[PBE+D3] LiOH (lithium hydroxide) in No. 129, -0.75% [100] uniaxial strain: atomic volume = 8.4 Å³/atom [experiment: unstrained LiOH (P4/nmm): volume 9.08 Å³/atom (diffraction)]
[PBEsol] Hf3PtSi4 in No. 6: atomic volume = 16.4 Å³/atom
[MACE-MPA-0+D3(BJ) (machine-learned potential)] ordered Al0.75Ga0.25N in No. 221, (001)-plane biaxial strain: +0.75%: atomic volume = 8.6 Å³/atom
[PBE] PdPt2Ni in Pmmm, -2.4% uniaxial strain along [010]: atomic volume = 14.4 Å³/atom
[LDA] NbW2MoS8 in Pmm2, +1% biaxial strain in the (010) plane: atomic volume = 17.4 Å³/atom
[PBE] ordered Ge0.75Sn0.25 in No. 164, (0001)-plane biaxial strain: -0.8%: atomic volume = 26.5 Å³/atom
[PBEsol] In4Al2P5Sb in No. 6, -4.5% [001] uniaxial strain: atomic volume = 24.3 Å³/atom
[MACE-MPA-0 (machine-learned potential)] LuCN in No. 12 (remark: doubtful: it relaxed to a cell whose proportions differ from the given one's by over 8%): atomic volume = 13.2 Å³/atom